Compound & Space group & Case & expt. & Theory & Volume [Å³/atom] \\
\hline
RbLiCl$_{2}$ & #152 & - & - & r2SCAN meta-GGA & 29.4 \\
NbAuSn2 & P-3 & - & - & r2SCAN meta-GGA & 22.2 \\
MoPt2-type CrNi$_{2}$ & #71 & - & - & DFT (PBEsol) & 10.5 \\
YHfSnN3 & P3m1 & - & - & r2SCAN+rVV10 & 15.7 \\
ZrNb$_{2}$MoAs$_{4}$ & #6 & - & - & r2SCAN meta-GGA & 18.3 \\
TiRu2O6 & C2/m & - & - & r2SCAN meta-GGA & 10.3 \\
Al(NO$_{3}$)$_{2}$F & #31 & - & - & r2SCAN+rVV10 & 12.2 \\
CuFeInO$_{4}$ & #8 & - & - & r2SCAN+U & 11.7 \\
MgCoB$_{2}$O$_{5}$ & #2 & - & - & r2SCAN+U & 9.6 \\
ScNiAg3Bi3 & P3m1 & no spin & - & r2SCAN+rVV10 & 22.8 \\
VCu$_{2}$Bi & #14 & - & - & r2SCAN+rVV10 & 17.4 \\
Ta3N5 & C2/m & no spin & Ta3N5 (Cmcm): volume = 12.82 Å³/atom (diffraction) & r2SCAN meta-GGA & 12.9 \\
Ir$_{2}$WTe$_{6}$ & #2 & - & - & r2SCAN+rVV10 & 26.1 \\
Ag$_{3}$PdGaO$_{4}$ & #11 & - & - & r2SCAN meta-GGA & 13.0 \\
LiSi2N3 & Cmc21 & - & - & r2SCAN meta-GGA & 9.7 \\
Sr$_{2}$ReO$_{4}$ & #85 & - & - & HSE06 hybrid DFT & 16.8 \\